DFT results

r2SCAN meta-GGA run on TaW4 in I4/m finished: elastic constant C33 = 505.8 GPa, elastic constant C44 = 125.9 GPa, Hill-averaged Poisson ratio = 0.299, polycrystalline P-wave velocity = 5.051 km/s, transverse acoustic velocity v_T in polycrystalline form = 2.706 km/s, Debye temperature from elastic constants = 355.3 K [measured: Ta0.20W0.80 (alloy, A2 (bcc), Im-3m): Debye temperature = 354 K (calorimetric, low-temperature limit)]
HSE06 hybrid DFT run on CsIn5S8 in C2/m finished: calculated min. direct gap = 2.407 eV
rVV10 run on C3H9ISn in #11, under 1.5 GPa pressure finished: atomic volume = 11.6 Å^3/atom
DFT (PBEsol) run on ordered EuMg0.25Zn0.75Ge in #44 finished: density = 7.155 g/cm³, average nearest-neighbor distance ⟨d_NN⟩ = 2.725 Å, a = 4.404 Å, b = 15.43 Å, unit-cell parameter c = 7.641 Å, average Eu-site bond length (12 nearest neighbors) = 3.195 Å
DFT-LDA run on face-centered cubic Xe finished: atomic volume = 50.1 Å^3/atom
r²SCAN+D3(BJ)-ATM run on C26H16O2 in #14, (010) plane strained biaxially by +1% (remark: doubtful: the cell isn't fully relaxed) finished: atomic volume = 9.8 Å^3/atom [measured: unstrained C26H16O2 (P21/c): volume = 10.26 Å³/atom (296 K, diffraction)]
HSE06 hybrid DFT run on FO2RbSe in #11, (001) plane strained biaxially by +0.8% (remark: doubtful) finished: harmonic mean of the directional hole effective masses = 3.703 mₑ
r2SCAN meta-GGA run on La4AuAg2In in R-3m finished: formation energy = -0.53 eV atom⁻¹
MACE-MPA-0+D3(BJ) (machine-learned potential) run on C8H8BrNO2 in #4, under 1 GPa pressure (remark: doubtful: it relaxed to a cell whose proportions differ from the given one's by over 8%) finished: atomic volume = 10.7 Å^3/atom [measured: C8H8BrNO2 (P21) at ambient pressure: volume = 10.97 Å³/atom (296 K, diffraction)]
rVV10 run on C3H6CrN2O6 in #11 finished: calculated E_gap = 1.25 eV
r2SCAN meta-GGA run on Li6O6U in #166, (0001) plane strained biaxially by +2% finished: static ε_r = 6.9
r2SCAN meta-GGA run on Fe4Pd3Pt in #123 finished: density of states N(E) averaged over approximately E_F ± 0.2 eV = 0.614 states/eV per atom, spin polarization near E_F = -58.74 %, maximum local spin moment = 3.273 Bohr magnetons
PET-OMAD-S (machine-learned potential) run on AgCu in #123, uniaxial strain ∥ [100]: +1% finished: atomic volume = 14.0 Å^3/atom
r2SCAN meta-GGA run on CrPd6Zn in #123, ↑↑↓ spin order finished: maximum local spin moment = 3.215 Bohr magnetons
MACE-MPA-0 (machine-learned potential) run on As2CaO8Ti in #12 finished: atomic volume = 13.8 Å^3/atom
Stillinger-Weber (force field) run on ordered Hg0.5Cd0.5Se0.5Te0.5 in #160 (remark: without LO-TO splitting) finished: highest-frequency Γ mode without LO–TO splitting = 223 1/cm